{"compound": "B1 yttrium monosulphide", "method": "LAK", "longitudinal sound speed [km s⁻¹]": 5.82, "transverse sound velocity vt [km s⁻¹]": 3.13, "Debye characteristic temperature [K]": 354, "observed": "longitudinal speed of sound 5794 m/s (NaCl type, polycrystal), transverse speed of sound 3181 m/s (NaCl type, polycrystal), Debye temperature 358 K (single crystal, calorimetric, low-temperature specific heat)"}
{"compound": "CrSb2", "space_group": "Pnnm", "method": "optB88-vdW", "longitudinal sound speed [km s⁻¹]": 4.32, "transverse sound velocity vt [km s⁻¹]": 2.56, "Debye characteristic temperature [K]": 293, "observed": "Debye temperature 290 K (marcasite/loellingite type, 90 K, calorimetric, maximum of the temperature-dependent Debye temperature)"}
{"compound": "cassiterite (tin(IV) oxide)", "method": "r2SCAN+D4", "longitudinal sound speed [km s⁻¹]": 7.03, "transverse sound velocity vt [km s⁻¹]": 3.78, "Debye characteristic temperature [K]": 535, "observed": "longitudinal speed of sound 7.02 km/s (rutile), transverse speed of sound 3.75 km/s (rutile, polycrystal), Debye temperature 555 K (single crystal, from elastic constants, from ultrasonic elastic constants)"}
{"compound": "indium monoantimonide", "method": "optB88-vdW", "longitudinal sound speed [km s⁻¹]": 3.40, "transverse sound velocity vt [km s⁻¹]": 1.86, "Debye characteristic temperature [K]": 185, "observed": "longitudinal speed of sound 3.59 km/s (293 K), transverse speed of sound 1.91 km/s (293 K), Debye temperature 200 K (zincblende, from elastic constants)"}
{"compound": "chalcopyrite zinc tin diarsenide", "space_group": "I4̄2d", "method": "OFR2", "longitudinal sound speed [km s⁻¹]": 4.40, "transverse sound velocity vt [km s⁻¹]": 2.49, "Debye characteristic temperature [K]": 280, "observed": "transverse speed of sound 2.49 km/s, Debye temperature 271 K (chalcopyrite, calorimetric, 0 K value, low-temperature specific heat)"}
{"compound": "A7 elemental antimony", "method": "LAK", "remark": "it relaxed far from the starting structure", "longitudinal sound speed [km s⁻¹]": 2.34, "transverse sound velocity vt [km s⁻¹]": 1.32, "Debye characteristic temperature [K]": 114, "observed": "longitudinal speed of sound 3140 m/s (rhombohedral, 293 K), transverse speed of sound 1800 m/s, or 1.8 km/s (295 K), Debye temperature 211 K (low-temperature value)"}
{"compound": "B₆LaNi₁₂", "space_group": "Cmc2₁", "method": "DFT-PBEsol", "longitudinal sound speed [km s⁻¹]": 6.61, "transverse sound velocity vt [km s⁻¹]": 3.59, "Debye characteristic temperature [K]": 552}
{"compound": "Pb₂Pd", "space_group": "I4/mcm", "method": "AM05", "longitudinal sound speed [km s⁻¹]": 2.93, "transverse sound velocity vt [km s⁻¹]": 1.33, "Debye characteristic temperature [K]": 156, "observed": "Debye temperature 147 K (single crystal, calorimetric, normal-state low-temperature specific heat)"}